MACE-MPA-0 (machine-learned potential) gives orthorhombic GaAlAsSb (Pmm2) (remark: without LO-TO splitting) a highest-frequency Γ mode without LO–TO splitting of 307 1/cm. PET-OMAD-S (machine-learned potential) predicts that Hf2Ti2VN5 (R-3m) (remark: without LO-TO splitting) has a highest-frequency Γ mode without LO–TO splitting of 606 1/cm. PBEsol gives CuPt-ordered In₀.₅Ga₀.₅As (R3m) (+1.5% biaxial strain in the (0001) plane) (remark: without LO-TO splitting) a highest-frequency Γ mode without LO–TO splitting of 241 1/cm. PET-OMat-S (machine-learned potential) gives orthorhombic InOF (indium oxide fluoride) (Fddd) (+6.75% shear strain between [100] and [010]) (remark: without LO-TO splitting) a highest-frequency Γ mode without LO–TO splitting of 595 1/cm. PBE gives tetragonal ScBN₂ (P4/mmm) (remark: without LO-TO splitting) a highest-frequency Γ mode without LO–TO splitting of 702 1/cm. PBE gives trigonal MgHgZnTe₃ (P3m1) (remark: without LO-TO splitting) a highest-frequency Γ mode without LO–TO splitting of 253 1/cm. SevenNet-0 (machine-learned potential) predicts that orthorhombic Ag₆GaBi (Pmm2) (remark: without LO-TO splitting) has a highest-frequency Γ mode without LO–TO splitting of 149 1/cm. BLYP gives SiGe (P-3m1) (+2.4% biaxial strain in the (11-20) plane, other dimensions held) (remark: without LO-TO splitting) a highest-frequency Γ mode without LO–TO splitting of 429 1/cm. In experiments on Si0.5Ge0.5 (diamond-type random alloy, Fd-3m), the highest zone-centre phonon is 490 cm⁻¹ (film, 300 K, Raman scattering).